First-principles data

We ran PBEsol on ordered Ga0.6Al0.4P0.4Sb0.6 [R3m, rhombohedral] (under biaxial strain of -0.5% in the (0001) plane) and found that its energy relative to the unstrained cell is 0.559 meV/atom and its mean in-plane stress, positive in tension is -0.720 GPa.
We ran mBEEF on CdAlBiTe [R3m, rhombohedral] and found that its volume is 33.5 Å³ per atom.
We ran AM05 on ordered Y3Al0.5Ga0.5Se2 [C2/m, monoclinic] (remark: doubtful: it includes the strain energy of another functional's geometry) and found that its formation energy is -1.37 eV per atom.
We ran HSE06 on CsSbCl6 [R-3, rhombohedral] and found that its calculated band gap is 3.33 eV.
We ran HSE06 on RbKAu2SeS [Amm2] (+0.5% biaxial strain in the (001) plane) and found that its calculated band gap is 2.85 eV.
When RuAg3 [P-6m2, hexagonal] (cell parameters taken from RuRh3) is calculated with HISS (remark: doubtful), the net magnetic moment is 0.32 μB per atom.
When LaCd3Al2 [P6/mmm, hexagonal] is calculated with GAM, the density of states within about 0.2 eV of the Fermi level is 0.627 states/eV per atom.
We ran v2-sregTM on Mn2FeAl3 [P4/mmm] and found that its density of states within about 0.2 eV of the Fermi level is 0.581 states/eV per atom, its spin polarisation near the Fermi level is -52.80 % and its largest spin moment on one atom is 2.081 μB.
We ran PET-MAD-S 1.6 (machine-learned potential) on TaP [I41md] (-3.6% uniaxial strain along [001]) (remark: without LO-TO splitting) and found that its highest zone-center phonon frequency is 404 cm⁻¹. Experimentally, unstrained TaP (I41md) has a highest zone-centre phonon of 411 cm⁻¹ (single crystal, Raman at room temperature).
When YCuSeTe [R-3m, rhombohedral] is calculated with PBEsol, the density is 5.619 g/cm³, the mean distance to the nearest neighbour is 2.651 Å, the lattice constant a is 4.300 Å, the lattice constant c is 39.75 Å and the mean distance from the Y site to its 10 nearest neighbours is 3.110 Å.
We ran PBEsol on Rh7Pt [Fm-3m] and found that its volume is 13.7 Å³ per atom.
When SbAsTe2Se [Cm] is calculated with r2SCAN+D3(BJ), the hole mass (harmonic mean over directions) is 0.211 m_e, the highest zone-centre vibration of the computed cell is 232.1 cm⁻¹ and the energy of mixing from SbAsTe3 and SbAsSe3 in the C2/m structure is -4.519 meV/atom.
When Y3GaO6 [Cmc2_1, orthorhombic] (pressure: 12 GPa) is calculated with DD-r2SCANH+SOC, the calculated band gap is 6.91 eV. Experimentally, Y3GaO6 (Cmc21) at ambient pressure has a band gap of 5.49 eV (powder, UV-visible absorption).
When PtNiSi [P4_2/mmc, tetragonal] is calculated with LDA, the lowest optical phonon at the zone centre (negative if imaginary) is 112.2 cm⁻¹.
When ordered In0.2Al0.8As0.2Sb0.8 [R3m, rhombohedral] (uniaxial [11-20] strain of -0.75%) is calculated with HSE03, the calculated band gap is 0.35 eV.
We ran r2SCAN on orthorhombic RuB2 (under biaxial strain of -1% in the (100) plane) and found that its lowest optical phonon at the zone centre (negative if imaginary) is 138.1 cm⁻¹.
We ran r2SCAN on Ti3Pd5 [P4/mmm] (-0.8% biaxial strain in the (110) plane) and found that its strain normal to the (110) plane is 0.637 %.
When Pt7Pd [Fm-3m, cubic] is calculated with rMS-RPBEl, the density of states within about 0.2 eV of the Fermi level is 1.769 states/eV per atom.
When CuZnAs [P6_3mc, hexagonal] (under biaxial strain of +1.6% in the (11-20) plane) is calculated with HSE06 (remark: without LO-TO splitting), the highest zone-center phonon frequency is 223 cm⁻¹.
We ran HSEsol on Pb4CGe3 [P-4m2] (-3% biaxial strain in the (001) plane) and found that its volume is 26.4 Å³ per atom.
We ran r2SCAN on TiTa5C6 [P-3m1, trigonal] and found that its density is 12.94 g/cm³, its mean distance to the nearest neighbour is 2.218 Å, its lattice constant a is 3.143 Å, its lattice constant c is 15.37 Å and its mean distance from the Ti site to its 6 nearest neighbours is 2.203 Å.
We ran PBEsol on TaNb4Mo [Cmmm, orthorhombic] (uniaxial [100] strain of -2%) and found that its volume is 17.0 Å³ per atom.
We ran HSE06 on MnFe2Si [Fm-3m, cubic] (uniaxial [001] strain of -0.75%) and found that its density of states within about 0.2 eV of the Fermi level is 0.388 states/eV per atom, its spin polarisation near the Fermi level is -40.22 % and its largest spin moment on one atom is 3.991 μB.
We ran r2SCAN on Ga2AlSbAs2 [Cm, monoclinic] and found that its mean distance from the Sb site to its 4 nearest neighbours is 2.630 Å.
We ran PBEsol on ordered GeS0.6Se0.4 [R-3m, rhombohedral] and found that its formation energy is -0.26 eV per atom.
We ran PBEsol on Rb2SrCd2S4 [C2/m, monoclinic] (+2% biaxial strain in (001), no Poisson relaxation) and found that its calculated smallest direct gap is 1.620 eV.
We ran r2SCAN on TaPt [P4/mmm, tetragonal] (remark: without LO-TO splitting) and found that its highest zone-center phonon frequency is 161 cm⁻¹.
We ran HSE06 on ScZrW4 [F-43m, cubic] (under biaxial strain of -0.75% in the (111) plane) and found that its calculated band gap is 0.00 eV.
When SrHfSb [I4/mmm, tetragonal] is calculated with SG4, the formation energy is -0.61 eV per atom.
We ran HSE06 on FeSi-type RuSi (uniaxial [110] strain of -0.5%) and found that its calculated band gap is 0.73 eV. As measured, unstrained RuSi (P213) has a band gap of 0.31 eV (activated resistivity).
We ran r2SCAN on L12 CrPd3 [Pm-3m] (-1% uniaxial strain along [001]) and found that its density of states within about 0.4 eV of the Fermi level is 1.105 states/eV per atom, its highest zone-centre vibration of the computed cell is 242.6 cm⁻¹, its largest spin moment on one atom is 3.567 μB, its energy relative to the unstrained cell is 0.435 meV/atom and its uniaxial stress, positive in tension is -0.937 GPa.
We ran HSE06 on Cs2SrPb2Se2S2 [C2/m] and found that its calculated band gap is 2.06 eV.